{"formula": "rock-salt RbCl", "case": "P = 1 GPa", "experimental value": "RbCl (NaCl structure, Fm-3m) at ambient pressure: band gap 8.5 eV", "xc": "HSE06@PBE", "calculated Eg (direct) [eV]": 6.515}
{"formula": "Ge", "experimental value": "Vickers hardness 780 kgf/mm² (diamond), longitudinal speed of sound 5400 m/s (low frequency), transverse speed of sound 3.2 km/s (cubic), Debye temperature 362 K (value at 0 K)", "xc": "GGA-PBEsol", "Vickers hardness HV from an empirical formula [GPa]": 7.259, "polycrystalline longitudinal elastic wave velocity vl [km/s]": 4.991, "isotropic aggregate VS [km/s]": 3.016, "Debye characteristic temperature from elastic data [K]": 349.9}
{"formula": "tetragonal GaAl2Sb2As", "sg": "I-4m2", "xc": "BLYP+D3", "lowest zone-center optical phonon frequency (negative if imaginary) [cm^-1]": 63.48}
{"formula": "tetragonal SrAu2Si2", "sg": "I4/mmm", "xc": "PET-OMAD-S (machine-learned potential)", "arithmetic mean of the Voigt and Reuss shear moduli [GPa]": 43.33, "aggregate Young's modulus Y (VRH) [GPa]": 112.5, "elastic stiffness c11 [GPa]": 149.7, "elastic stiffness c12 [GPa]": 45.72, "elastic stiffness c13 [GPa]": 73.90, "elastic stiffness c33 [GPa]": 156.5}
{"formula": "ω-Ti", "xc": "EAM (force field)", "lowest zone-center optical phonon frequency (negative if imaginary) [cm^-1]": -91.59}
{"formula": "CdPdF6", "sg": "R-3", "case": "on the lattice of CdSnF6", "xc": "GGA-PBEsol", "⟨dNN⟩ [angstrom]": 1.971, "mean bond length between the Pd site and its 6 nearest neighbours [angstrom]": 1.933}
{"formula": "tetragonal YPS4", "sg": "I-4", "xc": "GGA-PBEsol", "ε(0)": 13.7}
{"formula": "hcp La", "case": "(10-10) plane strained biaxially by -1.5%", "experimental value": "unstrained La (Fm-3m): volume 37.30 Å³/atom (diffraction)", "xc": "r²SCAN", "atomic volume [Å^3/atom]": 37.2}
{"formula": "tetragonal TiVB2", "sg": "P4/mmm", "xc": "GGA-PBEsol", "atomic volume [Å^3/atom]": 10.4}
{"formula": "fluorite CdF2", "sg": "Fm-3m", "case": "(001) plane strained biaxially by +0.8%", "experimental value": "unstrained CdF2 (Fm-3m): electron mass 0.4 m_e", "xc": "LDA", "electron effective mass m* [m0]": 0.36}
{"formula": "cubic TaTi3C4", "sg": "Pm-3m", "xc": "PET-OMAD-S (machine-learned potential)", "arithmetic mean of the Voigt and Reuss shear moduli [GPa]": 173.3, "aggregate Young's modulus Y (VRH) [GPa]": 425.1, "highest zone-center phonon frequency of the computed cell [cm^-1]": 663.9, "TaC–TiC mixing energy (Fm-3m endmembers as reference) [meV per atom]": -64.21, "VRH Poisson's ratio": 0.227, "polycrystalline longitudinal elastic wave velocity vl [km/s]": 8.025}
{"formula": "collapsed tetragonal CaFe2As2", "xc": "LDA", "average DOS within approximately ±0.4 eV of the Fermi level [states/eV per atom]": 0.641}